DFT results

Ca₂O(OH)₂ (space group P-3m1, trigonal) / r²SCAN+rVV10 / bulk modulus 49 GPa
Ba2Co2Al2F3 (space group P4/nmm) / DFT (r2SCAN) / bulk modulus 63 GPa
mullite-type Bi₂Fe₄O₉ / r²SCAN+U / bulk modulus 90 GPa; vs experiment: bulk modulus 74 GPa (X-ray diffraction in a diamond anvil cell)
V3AsN (space group Cmcm), no spin / DFT (r2SCAN) / bulk modulus 202 GPa
Au₃Ti₄N₃ (space group R-3m, rhombohedral) / DFT (r2SCAN) / bulk modulus 199 GPa
thorium tetrachloride (ThCl₄) (space group I4₁/amd, tetragonal), no spin / r²SCAN+rVV10 / bulk modulus 41 GPa
Pt5Ga3 (space group Cmmm) / DFT-PBE / bulk modulus 189 GPa
CsSrI2Cl (space group Pnma) / r²SCAN+rVV10 / bulk modulus 18 GPa